Formula & Symmetry & System & Theory & Atomic volume [Å^3/atom] & lab value \\
\hline
α-gallium & - & -2.4% biaxial strain in the (001) plane & DFT-PBEsol & 18.8 & unstrained Ga (Cmce): volume 19.59 Å³/atom (diffraction) \\
orthorhombic Sn8AuCo & C222 & - & DFT (r2SCAN) & 23.7 & - \\
tetragonal HfSiSe4 & P-4m2 & - & SevenNet-0 (machine-learned potential) & 22.5 & - \\
hexagonal WSSe & P-6m2 & - & vdW-DF-cx & 18.9 & - \\
rhombohedral TlRbYb2S2Se2 & R3m & -3.6% biaxial strain in the (0001) plane & DFT-PBEsol & 25.3 & - \\
B2 ErZn & Pm-3m & -2% uniaxial strain along [110] & DFT-PBEsol & 21.3 & - \\
orthorhombic PdPt3Fe4 & Cmmm & -0.5% biaxial strain in the (010) plane & EAM (force field) & 12.8 & - \\
YScGa4N6 & Cm & - & DFT-PBEsol & 12.7 & - \\
orthorhombic AlB3N3P & Pmm2 & - & PBE+D3(BJ) & 11.5 & - \\
orthorhombic NiPtFeCr & Pmm2 & - & SevenNet-0 (machine-learned potential) & 12.6 & - \\
LaFe4P12 & Im-3 & +1.5% biaxial strain in the (001) plane & MACE-MPA-0 (machine-learned potential) & 14.4 & unstrained LaFe4P12 (Im-3): volume 14.13 Å³/atom (diffraction) \\
tetragonal Mg2GeSiN4 & I-4 & at 2.5 GPa & DFT-PBE & 11.3 & - \\
InZr2C MAX phase & P63/mmc & +1.5% biaxial strain in the (0001) plane & MACE-MPA-0 (machine-learned potential) & 18.7 & - \\
trigonal Al5YN6 & P-3m1 & - & PET-OMat-S+D3(BJ) (machine-learned potential) & 9.2 & - \\
trigonal CdBeO2 & P3m1 & - & AM05 & 11.1 & - \\
trigonal Sn4GeS5Se5 & P3m1 & -3% uniaxial strain along [11-20] & PBE+D3(BJ) & 23.1 & - \\